Simulation summary

According to r²SCAN, CsK2FeH6 (I4/mmm) has a volume of 15.2 Å³ per atom.
According to r2SCAN+rVV10, orthorhombic platinum sulfide PtS$_{2}$ (Pbca) has a volume of 20.0 Å³ per atom. In experiments on PtS2 (P-3m1), the volume is 18.26 Å³/atom (diffraction).
According to r2SCAN+D4, triclinic S$_{2}$O$_{3}$Cl$_{4}$ (P-1) (NSP calculation) has a volume of 22.3 Å³ per atom.
At the r²SCAN level, BaMg4CdP4 (P-3m1) shows a volume of 22.6 Å³ per atom.
According to GGA-PBE, hexagonal TiRh$_{3}$ intermetallic (P6$_{3}$/mmc) has a volume of 14.3 Å³ per atom. Experiment gives TiRh3 (Pm-3m) a volume of 13.96 Å³/atom (diffraction).
At the r2SCAN+rVV10 level, rhombohedral ScBi$_{2}$Te$_{3}$Cl$_{3}$ (R-3) shows a volume of 32.0 Å³ per atom.
At the r2SCAN+rVV10 level, Na3AgCu2O6 (C2/m) shows a volume of 11.7 Å³ per atom.
At the r²SCAN level, Mn5PdGa3 (P-1) shows a volume of 14.5 Å³ per atom.